{"compound": "1T-PtSe2", "space_group": "P-3m1", "method": "rev-vdW-DF2", "minimum optical phonon frequency ω_min at the Γ point (imaginary modes negative) [cm⁻¹]": 164.3}
{"compound": "zinc blende ZnS", "method": "PBEsol+D3(BJ)", "volume [Å^3/atom]": 18.7, "experimental value": "volume 20.51 Å³/atom (diffraction)"}
{"compound": "orthorhombic O6Sn2TiZr", "space_group": "Pmm2", "system": "+1% strain applied along the [001] axis", "method": "DFT-PBE", "distance from Ti to its farthest first-shell neighbor [Å]": 1.716, "average Poisson strain [%]": -0.219}
{"compound": "cubic indium(III) nitride", "system": "under biaxial strain of +3% in the (111) plane, other dimensions fixed", "method": "GFN1-xTB (tight binding)", "energy relative to the unstrained structure [meV/atom]": 15.96, "mean in-plane stress σ_∥ (positive = tensile) [GPa]": 4.647}
{"compound": "Ga5As3Sb2", "space_group": "Cm", "system": "-0.75% biaxial strain in the (001) plane", "method": "DFT-PBE", "volume [Å^3/atom]": 26.0}
{"compound": "body-centered tetragonal tin", "space_group": "I4/mmm", "system": "-2.4% strain applied along the [100] axis", "method": "DFT-r2SCAN", "c lattice constant [Å]": 3.447, "calculated density [g/cm3]": 7.334, "mean distance to the closest neighbouring atom [Å]": 3.283, "min. Sn–1NN distance [Å]": 3.283, "distance from Sn to its farthest first-shell neighbor [Å]": 3.447, "average Poisson strain [%]": 0.826, "experimental value": "unstrained Sn (A5, I41/amd): density 7.3 g/cm³ (298 K); unstrained Sn (I4/mmm): a = 3.182, c = 5.831 Å (diffraction)"}
{"compound": "trigonal HfS6TiZr", "space_group": "P3m1", "method": "DFT-PBEsol", "heat of formation [eV per atom]": -1.24}
{"compound": "YSc2InN4", "space_group": "Pmm2", "system": "+1% biaxial strain in the (001) plane", "method": "rSCAN", "hole effective mass (harmonic mean over directions) [m0]": 0.395, "energy relative to the unstrained structure [meV/atom]": 2.980, "mean in-plane stress σ_∥ (positive = tensile) [GPa]": 4.153}
{"compound": "orthorhombic Mn2Ni6Pd3Pt", "space_group": "Pmm2", "method": "DFT (LDA)", "net magnetic moment μ [Bohr magnetons per atom]": 1.00}
{"compound": "monoclinic HgPb2Sn", "space_group": "Cm", "method": "PET-OMat-S (machine-learned potential)", "remark": "doubtful", "volume [Å^3/atom]": 29.7}
{"compound": "hexagonal AlC2GeSc4", "space_group": "P-6m2", "system": "+3% strain applied along the [0001] axis", "method": "DFT-PBE", "average Poisson strain [%]": -0.421}
{"compound": "orthorhombic PbSSeSn", "space_group": "Amm2", "system": "at 6 GPa", "method": "DFT-r2SCAN", "unit-cell parameter a [Å]": 4.143, "cell length b [Å]": 4.088, "c lattice constant [Å]": 11.27, "calculated density [g/cm3]": 7.603, "mean distance to the closest neighbouring atom [Å]": 2.684}
{"compound": "trigonal Al3As2Sb", "space_group": "P3m1", "method": "PBE+D3", "heat of formation [eV per atom]": -0.34}
{"compound": "rhombohedral BInPSb", "space_group": "R3m", "method": "DFT-r2SCAN", "single-crystal elastic constant C13 [GPa]": 34.48, "single-crystal elastic constant C33 [GPa]": 189.4, "single-crystal elastic constant C44 [GPa]": 39.82, "ν_VRH": 0.236, "empirical Vickers hardness estimate [GPa]": 7.416, "speed of sound (longitudinal, polycrystalline) [km/s]": 5.190}
{"compound": "monoclinic FeNaO6Sn2", "space_group": "C2/c", "system": "(001) plane strained biaxially by +0.8%", "method": "LAK", "remark": "not the ground state", "largest local spin magnetic moment μ_spin [Bohr magnetons]": 4.161}
{"compound": "orthorhombic GeHf2O8Zr", "space_group": "Amm2", "method": "r2SCANh", "computed E_g (direct) [eV]": 3.808}
{"compound": "tetragonal CHf4N2", "space_group": "I-4m2", "method": "WC", "DOS within ~0.2 eV of E_F [states/eV per atom]": 0.575}
{"compound": "trigonal Al2BGaN4", "space_group": "P3m1", "method": "DFT-PBEsol", "heat of formation [eV per atom]": -1.00}
{"compound": "trigonal PtSeTe", "space_group": "P-3m1", "system": "P-3m1 configuration, 50% heteroatomic pairs", "method": "r2SCAN+D3(BJ)", "DOS within ~0.4 eV of E_F [states/eV per atom]": 0.329}
{"compound": "trigonal Cd2Te3Zn", "space_group": "P3m1", "system": "(0001) plane strained biaxially by -3.6%", "method": "PET-OMat-S (machine-learned potential)", "volume [Å^3/atom]": 32.4}
{"compound": "tetragonal AgCl2Na", "space_group": "P4/mmm", "method": "DFT-PBE", "remark": "doubtful", "hole effective mass (harmonic mean over directions) [m0]": 0.751}
{"compound": "WMoO6", "space_group": "P4/n", "method": "DFT-PBE", "remark": "doubtful", "conduction-band effective mass [m0]": 0.24}
{"compound": "tetragonal Hg3Te4Zn", "space_group": "P-4m2", "system": "(001) plane strained biaxially by -1.2%", "method": "Stillinger-Weber (force field)", "volume [Å^3/atom]": 32.0}
{"compound": "hexagonal Cu3Sn", "space_group": "P63/mmc", "method": "MACE-MPA-0 (machine-learned potential)", "Debye temperature Θ_D from the average sound velocity [K]": 268.5}
{"compound": "ClINi", "system": "freestanding sheet, isotropic in-plane strain of +1.2%", "method": "DFT-PBEsol", "avg. in-plane σ_2D (tension > 0) [N/m]": 0.615}
{"compound": "monoclinic MoNbW2", "space_group": "C2/m", "system": "C2/m configuration, 67% heteroatomic pairs", "method": "DFT-PBEsol", "heat of formation [eV per atom]": -0.07}
{"compound": "In2AlGaSe6", "space_group": "R3", "method": "DFT-PBEsol", "remark": "doubtful", "DOS within ~0.2 eV of E_F [states/eV per atom]": 0.015}
{"compound": "orthorhombic O6Si2Ti", "space_group": "C222", "system": "in the SnSi2O6 lattice", "method": "DFT-PBEsol", "computed E_g (direct) [eV]": 4.080}
{"compound": "Li2Ag4O3", "space_group": "P-3m1", "system": "at 8 GPa", "method": "DFT-PBE", "DOS within ~0.2 eV of E_F [states/eV per atom]": 0.448}
{"compound": "cubic CaGeMg", "space_group": "F-43m", "system": "under biaxial strain of -3% in the (111) plane, other dimensions fixed", "method": "DFT-PBEsol", "energy relative to the unstrained structure [meV/atom]": 16.68, "mean in-plane stress σ_∥ (positive = tensile) [GPa]": -3.662}
{"compound": "hexagonal BaPPb", "space_group": "P-6m2", "method": "DFT-PBEsol", "heat of formation [eV per atom]": -0.60}
{"compound": "cubic CsF3Tl", "space_group": "Fm-3m", "system": "(001) plane strained biaxially by +1%", "method": "HSE06@PBE", "computed band gap E_g [eV]": 2.80}